When hexagonal HfNbC2 [P-6m2] is calculated with r²SCAN, the density of states within about 0.2 eV of the Fermi level is 0.573 states/eV per atom, the mean Fermi velocity is 3.219 10⁵ m/s, the elastic constant C11 is 440.6 GPa, the elastic constant C12 is 129.1 GPa, the elastic constant C13 is 101.3 GPa and the elastic constant C33 is 660.1 GPa.
We ran PBEsol on tetragonal SrCd2Si2 [I4/mmm] and found that its density of states within about 0.2 eV of the Fermi level is 0.308 states/eV per atom, its shear modulus (Hill average) is 28.25 GPa, its Young's modulus (Hill average) is 73.48 GPa, its elastic constant C11 is 100.6 GPa, its elastic constant C12 is 32.43 GPa and its elastic constant C13 is 48.56 GPa.
When rock-salt TaC [Fm-3m] (+3.6% uniaxial strain along [001], other dimensions held) is calculated with r²SCAN, the density of states within about 0.2 eV of the Fermi level is 0.314 states/eV per atom, the mean Fermi velocity is 9.664 10⁵ m/s, the Drude plasma energy (mean over directions) is 8.210 eV, the Drude plasma energy (in the basal plane) is 8.305 eV, the Drude plasma energy (along c) is 8.015 eV and the resistivity times mean free path, ρλ (mean over directions) is 7.201 10⁻¹⁶ Ω m². In the lab, unstrained TaC (Fm-3m) shows a plasma energy of 7.9 eV (fit to optical phase data).
We ran PBE on rock-salt HfC [Fm-3m] and found that its density of states within about 0.2 eV of the Fermi level is 0.136 states/eV per atom.